crystal  symmetry  system  theory  remark  result  measured
trigonal Zn4S2SeTe  P3m1  -  PET-OMat-S (machine-learned potential)  -  compression modulus 56 GPa  -
CrPCl  P-6m2  at 4 GPa  LDA  -  V/N 16.9 A^3/atom  -
monoclinic W3MoO12  Cm  +2.4% uniaxial strain along [100]  PBEsol  doubtful  electron effective mass 0.44 m_e  -
orthorhombic HgMgSeTe  Pmm2  -  PBEsol  without LO-TO splitting  highest-frequency Γ mode without LO–TO splitting 272 cm-1  -
cubic Ru2FeSn  Fm-3m  -1.2% biaxial strain in the (001) plane  SevenNet-l3i5 (machine-learned potential)  -  strain energy per atom 1.580 meV per atom; direction-averaged in-plane stress σ_ip (positive for tension) -1.404 GPa  -
hexagonal ZrWC2  P-6m2  +2% biaxial strain in the (0001) plane  r²SCAN  without LO-TO splitting  highest-frequency Γ mode without LO–TO splitting 667 cm-1  -
tetragonal SnWO5  I4mm  at 8 GPa  HSE06@PBE  -  calculated minimum direct energy gap 4.305 eV  -
orthorhombic W2Co2CS  Pmn21  -  SevenNet-0 (machine-learned potential)  -  formation enthalpy 0.07 eV per atom  -
Ni  -  -  PBEsol  -  C12 185.5 GPa; C44 152.3 GPa; max. atomic spin moment m_s 0.708 μB; Poisson's ratio ν_H in the Hill approximation 0.293; longitudinal wave speed c_L in a polycrystal 6.370 km/s; transverse wave speed c_T in a polycrystalline solid 3.446 km/s  C12 155 GPa (single crystal, mean of published measurements), C44 124.2 GPa (single crystal, 300 K), ordered moment 0.6 μB (fcc, for Ni, 0 K, neutron diffraction), Poisson's ratio 0.312 (293 K, unmagnetised, soft), longitudinal speed of sound 5480 m/s, transverse speed of sound 3078 m/s (polycrystal, hard)
cubic Fe3Co  Pm-3m  -  MACE-MPA-0 (machine-learned potential)  -  V/N 11.8 A^3/atom  -
monoclinic Zr2NbV2Re  C2/m  -3% biaxial strain in the (010) plane  optB86b-vdW  -  N(E) within ~0.2 eV of E_F 1.086 states/eV per atom  -
Mg2SnTiO6  Pmm2  -  revPBE  doubtful  m_h* (harmonic average over directions) 1.783 m_e  -
Zn3Ga  Immm  +2% biaxial strain in the (001) plane, other dimensions held  LDA  -  N(E) within ~0.2 eV of E_F 0.293 states/eV per atom; Fermi-surface average of v_F 13.04 10⁵ m/s  -
tetragonal GeO2  -  at 5 GPa  r²SCAN  -  C33 614.6 GPa; C44 166.9 GPa  GeO2 (P42/mnm) at ambient pressure: C33 599.4 GPa (single crystal, ultrasonics); GeO2 (rutile structure, P42/mnm) at ambient pressure: C44 161.5 GPa (298 K)
rhombohedral InAlSe3  R3c  -  MACE-MPA-0 (machine-learned potential)  -  C44 16.83 GPa; Poisson's ratio ν_H in the Hill approximation 0.345; longitudinal wave speed c_L in a polycrystal 4.082 km/s; transverse wave speed c_T in a polycrystalline solid 1.986 km/s; Debye temperature from elastic constants 232.3 K  -
cubic CaTaO3  Pm-3m  -  PBE  -  compression modulus 188 GPa  -
orthorhombic Ru2AsS  Pmm2  -  LDA  -  length of lattice vector a 2.853 Å; b 3.514 Å; c-axis length 5.831 Å; mass density 8.778 g/cm³; average nearest-neighbor distance 2.374 Å; shortest Ru–neighbor distance in the first coordination shell 2.296 Å  -
rhombohedral Zn3TeO6  R3  -2.4% biaxial strain in the (0001) plane  PBE+D3(BJ)  -  calculated minimum direct energy gap 1.207 eV  -
MgCoO2  P3m1  -  r²SCAN  not the ground state; doubtful: it includes the strain energy of another functional's geometry  formation enthalpy -2.02 eV per atom  -
monoclinic BAl7N8  Cm  -  PBEsol  -  electron effective mass 0.40 m_e  -
tetragonal Ta2TiC3  I4/mmm  -  AM05  doubtful: it includes the strain energy of another functional's geometry  formation enthalpy -0.83 eV per atom  -
BaB6  Pm-3m  +1.5% biaxial strain in the (111) plane  PET-OMat-S (machine-learned potential)  -  strain energy per atom 4.372 meV per atom; direction-averaged in-plane stress σ_ip (positive for tension) 4.268 GPa  -
CsBa2AsBr2  P-6m2  -  PBEsol  -  formation enthalpy -1.66 eV per atom  -
monoclinic Sn4SSe3  Pm  -  rev-vdW-DF2  -  electron effective mass 0.18 m_e  -
L10-ordered MnGa  -  spins alternating (100) planes  PBEsol  -  net magnetic moment μ 0.00 μB/atom  -
rhombohedral Fe3SbO4F3  R32  -  PBE+U  -  max. atomic spin moment m_s 3.750 μB  -
orthorhombic PdRuGeSi  Pmn21  -  PET-OMat-S (machine-learned potential)  -  Hill-averaged shear modulus G_H 80.45 GPa; VRH-averaged elastic modulus E 208.2 GPa  -
hexagonal Ta2Nb2CrWN6  P-6  -  PBE  doubtful  formation enthalpy -0.78 eV per atom  -
hexagonal NbP  P-6m2  -  PW91  -  N(E) within ~0.2 eV of E_F 0.292 states/eV per atom; Fermi-surface average of v_F 2.988 10⁵ m/s  -
Pd6Ge2Si  P-6  -3.6% biaxial strain in the (0001) plane, other dimensions held  PBEsol  -  calculated band gap 0.00 eV  -
orthorhombic Ag3Cu3SnGe  Pmm2  -  PET-OMat-S (machine-learned potential)  -  Hill-averaged shear modulus G_H 20.91 GPa; VRH-averaged elastic modulus E 58.17 GPa  -
rhombohedral Mg2Cd4ZnS7  R-3m  -1% biaxial strain in the (0001) plane  PBE  -  lattice strain perpendicular to the (0001) planes 0.741 %  -